Simulation summary

LDA (VWN) gives PtAl2 [Fm-3m] (on the lattice of PtIn2) an electronic DOS in a window of about ±0.2 eV centered on the Fermi energy of 0.456 states/eV per atom and an average Fermi velocity of 9.210 10⁵ m/s.
DFT-LDA predicts that SnCo2Ag [Pmm2, No. 25] has an electronic DOS in a window of about ±0.2 eV centered on the Fermi energy of 1.317 states/eV per atom, a degree of spin polarisation around E_F of -58.49 % and a largest atomic spin magnetic moment of 1.104 μ_B.
r²SCAN gives cubic GaMn3 [Fm-3m, No. 225] (remark: not the ground state) an electronic DOS in a window of about ±0.2 eV centered on the Fermi energy of 0.614 states/eV per atom, an average Fermi velocity of 2.323 10⁵ m/s, a degree of spin polarisation around E_F of 64.54 % and a largest atomic spin magnetic moment of 2.875 μ_B. Experiment gives GaMn3 (I4/mmm) an ordered moment of 2 μB (powder, for Mn, neutron diffraction).
GGA-PBE predicts that Cs2BaZrS4 [P-3m1] (at 1 GPa) has an electronic DOS in a window of about ±0.2 eV centered on the Fermi energy of 0.949 states/eV per atom.
GGA-PBEsol gives InBC [P6_3/mmc, No. 194] an electronic DOS in a window of about ±0.2 eV centered on the Fermi energy of 0.258 states/eV per atom.
GGA-PBE predicts that WHfN2 [P-6m2, No. 187] (-3% axial strain in the [1-100] direction) has an electronic DOS in a window of about ±0.2 eV centered on the Fermi energy of 0.360 states/eV per atom.
r²SCAN gives YHg [Pm-3m] an electronic DOS in a window of about ±0.2 eV centered on the Fermi energy of 0.737 states/eV per atom and an average Fermi velocity of 4.980 10⁵ m/s.
GFN1-xTB (tight binding) predicts that Pt2ZrSe6 [P-3m1, No. 164] (remark: doubtful: it relaxed to a cell whose proportions differ from the given one's by over 8%) has an electronic DOS in a window of about ±0.2 eV centered on the Fermi energy of 0.816 states/eV per atom.